Simulation summary

Ge2Nb2O7 (space group C2/m)
functional: MACE-MPA-0 (machine-learned potential)
volume: 16.2 Å³/atom

LaCr4Se8 (space group R-3m), spins ferromagnetic
functional: PBEsol
volume: 23.4 Å³/atom

tetragonal Tl2ZnF4 (thallium zinc fluoride) (space group No. 139), +1% (001) biaxial strain
functional: PET-MAD-S 1.6 (machine-learned potential)
volume: 16.9 Å³/atom

monoclinic ordered PdSe0.5S1.5 (space group No. 4)
functional: r2SCAN+rVV10
volume: 19.8 Å³/atom

tetragonal O2 Si1 (space group No. 87)
functional: rigid-ion Morse (force field)
volume: 10.7 Å³/atom
experimental value: O2 Si1 (P3221): volume 12.56 Å³/atom (diffraction)

InGa3Al2As2Sb4 (space group P1), -1% uniaxial strain along [010]
functional: PBEsol
volume: 27.5 Å³/atom

rhombohedral In3Se4 (indium selenide) (space group No. 166), 4 GPa
functional: HSE06+D3(BJ)
volume: 22.5 Å³/atom

La4Ni3PtO10 (space group P-1), -3% biaxial strain in the (001) plane
functional: PBEsol
volume: 12.2 Å³/atom

trigonal Mn2Co3Al intermetallic (space group No. 164)
functional: MACE-MPA-0 (machine-learned potential)
volume: 11.7 Å³/atom

monoclinic MnNiV2O7 (manganese nickel vanadium oxide) (space group No. 5)
functional: PBEsol
remark: not the ground state
volume: 11.7 Å³/atom

monoclinic Ge2 S1 Se5 Sn1 (space group No. 8), +0.8% (001) biaxial strain
functional: HSE06+D3
volume: 24.2 Å³/atom

rhombohedral ordered Hg0.5Cd0.5Se0.5Te0.5 (space group No. 160)
functional: Stillinger-Weber (force field)
volume: 30.9 Å³/atom